Task: estimate the SevenNet-0+D3(BJ) (machine-learned potential) result for monoclinic HfPtS4 in P2/m.
Answer: shear modulus (Hill average) 16.00 GPa, Young's modulus (Hill average) 43.68 GPa and Poisson's ratio (Hill average) 0.365

Q: What does PET-OMAD-S (machine-learned potential) give for tetragonal ordered Ge0.25Si0.75 in P-4m2?
A: The shear modulus (Hill average) is 48.02 GPa, the Young's modulus (Hill average) is 120.6 GPa, the elastic constant C11 is 154.2 GPa, the elastic constant C12 is 33.87 GPa, the elastic constant C13 is 59.05 GPa and the elastic constant C33 is 128.2 GPa.

Task: estimate the MACE-MPA-0 (machine-learned potential) result for Heusler VFe2Al.
Answer: shear modulus (Hill average) 129.6 GPa, Young's modulus (Hill average) 325.1 GPa, elastic constant C11 365.0 GPa, elastic constant C12 148.9 GPa, elastic constant C44 146.3 GPa and Poisson's ratio (Hill average) 0.255

Task: estimate the PET-OMat-S (machine-learned potential) result for AuCuSn2 in Pmma.
Answer: shear modulus (Hill average) 22.34 GPa and Young's modulus (Hill average) 60.73 GPa

Task: estimate the MACE-MPA-0 (machine-learned potential) result for cubic NiHgF3 in Pm-3m.
Answer: shear modulus (Hill average) 37.42 GPa, Young's modulus (Hill average) 100.5 GPa, elastic constant C11 159.9 GPa, elastic constant C12 79.63 GPa, elastic constant C44 35.70 GPa and Poisson's ratio (Hill average) 0.343

Task: estimate the PET-OMAD-S (machine-learned potential) result for tetragonal ScSnSe2I in I-4m2.
Answer: shear modulus (Hill average) 9.58 GPa, Young's modulus (Hill average) 26.62 GPa, elastic constant C11 45.45 GPa, elastic constant C12 40.78 GPa, elastic constant C13 28.85 GPa and elastic constant C33 76.64 GPa

Q: What does PET-OMAD-S (machine-learned potential) give for cubic thallium lead iodide (TlPbI3) in Pm-3m?
A: The shear modulus (Hill average) is 4.89 GPa, the Young's modulus (Hill average) is 13.53 GPa, the elastic constant C11 is 49.52 GPa, the elastic constant C12 is 4.57 GPa, the elastic constant C44 is 0.35 GPa and the Poisson's ratio (Hill average) is 0.385.

Q: What does Stillinger-Weber (force field) give for Zn5SSe2Te2 in R3m?
A: The shear modulus (Hill average) is 35.42 GPa, the Young's modulus (Hill average) is 93.54 GPa, the elastic constant C11 is 154.7 GPa, the elastic constant C12 is 72.63 GPa, the elastic constant C13 is 53.65 GPa and the elastic constant C33 is 122.8 GPa.

Q: What does PET-OMat-S (machine-learned potential) give for Co3AlSnS2 in R-3m?
A: The shear modulus (Hill average) is 67.06 GPa, the Young's modulus (Hill average) is 167.8 GPa, the elastic constant C11 is 219.3 GPa, the elastic constant C12 is 64.16 GPa, the elastic constant C13 is 54.29 GPa and the elastic constant C33 is 228.7 GPa.

Task: estimate the PET-MAD-S 1.6 (machine-learned potential) result for CsRbSCl6 in P4/nmm.
Answer: shear modulus (Hill average) 8.85 GPa, Young's modulus (Hill average) 21.67 GPa, highest zone-centre vibration of the computed cell 363.5 cm⁻¹, energy relative to the F-43m order -2.669 meV/atom, Poisson's ratio (Hill average) 0.224 and longitudinal speed of sound in a polycrystal 2.899 km/s

Q: What does PET-OMat-S (machine-learned potential) give for orthorhombic TiNbS4 in Cmmm?
A: The shear modulus (Hill average) is 26.56 GPa, the Young's modulus (Hill average) is 72.26 GPa, the energy relative to the R-3m structure is -263.0 meV/atom, the Poisson's ratio (Hill average) is 0.360, the longitudinal speed of sound in a polycrystal is 5.755 km/s and the transverse speed of sound in a polycrystal is 2.689 km/s.

Q: What does PET-MAD-S 1.6+D3(BJ) (machine-learned potential) give for rhombohedral TlGa3AlAs5 in R3m?
A: The shear modulus (Hill average) is 34.50 GPa, the Young's modulus (Hill average) is 87.37 GPa, the elastic constant C11 is 113.2 GPa, the elastic constant C12 is 37.49 GPa, the elastic constant C13 is 32.59 GPa and the elastic constant C33 is 129.1 GPa.

Measurements on Cu (Fm-3m) find a shear modulus of 46 GPa (99.90% pure), a Young's modulus of 117 GPa (fcc), a C11 of 176.2 GPa (single crystal, extrapolated to 0 K), a C12 of 121.4 GPa (fcc), a C44 of 75 GPa (cubic, single crystal, 298 K) and a Poisson's ratio of 0.34 (fcc, 293 K).
Q: What does GFN1-xTB (tight binding) give for fcc copper?
A: The shear modulus (Hill average) is 18.56 GPa, the Young's modulus (Hill average) is 51.28 GPa, the elastic constant C11 is 87.61 GPa, the elastic constant C12 is 64.34 GPa, the elastic constant C44 is 25.39 GPa and the Poisson's ratio (Hill average) is 0.382.

Measurements on NiAl (Pm-3m) find a shear modulus of 71.5 GPa (polycrystal, 295 K), a Young's modulus of 206 GPa (B2), a C11 of 211.5 GPa (B2), a C12 of 143 GPa (B2, single crystal, 298 K) and a C44 of 113 GPa (β2 (CsCl type), single crystal, 298 K).
Q: What does PET-OMat-S (machine-learned potential) give for B2 nickel monoaluminide?
A: The shear modulus (Hill average) is 73.48 GPa, the Young's modulus (Hill average) is 190.8 GPa, the elastic constant C11 is 204.5 GPa, the elastic constant C12 is 134.2 GPa and the elastic constant C44 is 119.8 GPa.

Q: What does PBEsol give for orthorhombic In3AlAs3Bi in Amm2?
A: The shear modulus (Hill average) is 21.30 GPa, the Young's modulus (Hill average) is 56.09 GPa, the Poisson's ratio (Hill average) is 0.317, the longitudinal speed of sound in a polycrystal is 3.710 km/s, the transverse speed of sound in a polycrystal is 1.922 km/s and the elastic Debye temperature is 208.5 K.

Task: estimate the MACE-MPA-0 (machine-learned potential) result for hexagonal ScCo4Si in P-6m2.
Answer: shear modulus (Hill average) 65.79 GPa, Young's modulus (Hill average) 173.7 GPa, elastic constant C11 236.2 GPa, elastic constant C12 105.3 GPa, elastic constant C13 125.3 GPa and elastic constant C33 272.4 GPa

Task: estimate the vdW-DF-cx result for trigonal ordered Cd0.5Hg0.5S0.5Se0.5 in P3m1.
Answer: shear modulus (Hill average) 12.42 GPa, Young's modulus (Hill average) 34.96 GPa, elastic constant C11 84.75 GPa, elastic constant C12 59.37 GPa, elastic constant C13 48.61 GPa and elastic constant C33 86.94 GPa

Task: estimate the r2SCAN result for trigonal Al3NP2 in P3m1.
Answer: shear modulus (Hill average) 55.06 GPa, Young's modulus (Hill average) 141.2 GPa, elastic constant C11 176.5 GPa, elastic constant C12 69.59 GPa and elastic constant C13 58.30 GPa

Task: estimate the MACE-MPA-0 (machine-learned potential) result for monoclinic ordered In0.5Ga0.5AlS3 in Cm.
Answer: shear modulus (Hill average) 28.42 GPa, Young's modulus (Hill average) 74.37 GPa, Poisson's ratio (Hill average) 0.308, longitudinal speed of sound in a polycrystal 5.449 km/s, transverse speed of sound in a polycrystal 2.869 km/s and elastic Debye temperature 347.8 K

Task: estimate the PET-OMat-S (machine-learned potential) result for tetragonal CuSiP2 in I-42d.
Answer: shear modulus (Hill average) 14.54 GPa, Young's modulus (Hill average) 41.37 GPa, elastic constant C11 100.1 GPa, elastic constant C12 96.26 GPa, elastic constant C13 75.68 GPa and elastic constant C33 110.5 GPa

Task: estimate the r2SCAN result for SiGe in Imm2.
Answer: shear modulus (Hill average) 63.22 GPa, Young's modulus (Hill average) 151.8 GPa, Poisson's ratio (Hill average) 0.201, Vickers hardness (empirical estimate) 9.546 GPa and longitudinal speed of sound in a polycrystal 6.566 km/s

Task: estimate the PET-OMat-S (machine-learned potential) result for trigonal In2ScAlAs4 in P3m1.
Answer: shear modulus (Hill average) 18.85 GPa, Young's modulus (Hill average) 50.51 GPa, elastic constant C11 81.62 GPa, elastic constant C12 38.94 GPa, elastic constant C13 35.52 GPa and elastic constant C33 90.59 GPa

Q: What does MACE-MPA-0 (machine-learned potential) give for Ba2CaNb3O9 in Cmmm?
A: The shear modulus (Hill average) is 59.03 GPa, the Young's modulus (Hill average) is 158.2 GPa, the Poisson's ratio (Hill average) is 0.340, the longitudinal speed of sound in a polycrystal is 6.440 km/s, the transverse speed of sound in a polycrystal is 3.170 km/s and the elastic Debye temperature is 440.8 K.

Q: What does PET-MAD-S 1.6+D3(BJ) (machine-learned potential) give for gamma-gallium selenide in R3m?
A: The shear modulus (Hill average) is 19.34 GPa, the Young's modulus (Hill average) is 48.50 GPa and the energy relative to the P-6m2 structure is 0.07 meV/atom.